Q: What does the bands' velocities (r2SCAN, with PBEsol's spin-orbit correction) give for Ta2ReB2 in P4/mbm, tetragonal?
A: The plasma frequency ωp (r²SCAN, with any spin-orbit correction) is 4.00 eV.

Q: What does r²SCAN give for Ca6HfS8 in Fm-3m, cubic?
A: The ρ is 3.11 g/cm3, the energy above the convex hull of competing phases is -8 meV per atom and the E_coh is 5.17 eV per atom.

As measured, RbAgHfTe3 (P21/m) has a volume of 31.51 Å³/atom (diffraction).
Q: What does r2SCANh give for RbAgHfTe3 in P2_1/m, monoclinic?
A: The average volume per atom is 32.9 Å³/atom.

Task: estimate the HSE06 result for Sr3Al3NbSi2O14 in P321.
Answer: calculated band gap 5.73 eV